First-principles data

formula & space group & system & theory & calculated band gap [eV] & measured \\
\hline
BeCd2ZnTe4 & R3m & - & HSE06 & 1.89 & - \\
ordered BaS0.2Se0.8 & Immm & - & r2SCAN+D3(BJ) & 2.40 & - \\
defect chalcopyrite ZnAl2Se4 & - & - & HSE06 & 3.32 & band gap 3.52 eV (13 K, optical energy gap) \\
TeO3 & R-3c & - & HSE06 & 2.92 & optical gap 3.1 eV (at an unstated temperature, by diffuse reflectance) \\
Zn6SeSTe4 & I222 & -2.4% biaxial strain in the (010) plane, other dimensions held & MS-PBEl & 0.58 & - \\
BeMg2CdTe4 & Cm & - & GGA-PBEsol & 1.85 & - \\
CaScCu2Ga2 & P-3m1 & - & HISS & 0.00 & - \\
RuAu & Fddd & - & OFR2 & 0.00 & - \\
LiLaTe2 & R-3m & - & PBE0-1/3 & 2.65 & - \\
HfPtPdAg & I-4m2 & - & PBEsol+DMFT & 0.00 & - \\
WNiB & Cmcm & fixed TaNiB cell & BEEF-vdW & 0.00 & - \\
ZnGa2SiAs4 & I-42m & biaxially strained by +2% in the (100) plane, cell otherwise fixed & r²SCAN & 0.96 & - \\
Hf3Ni & P4/mmm & - & HSE06 & 0.00 & - \\
Ti3RuAl3Sn2 & P-62m & - & GGA-PBEsol & 0.00 & - \\
In5Al2As7 & R3m & fixed In5Al2P7 cell & HSE06 & 1.49 & - \\
Si3GeSn2 & P3m1 & - & LAK & 0.29 & - \\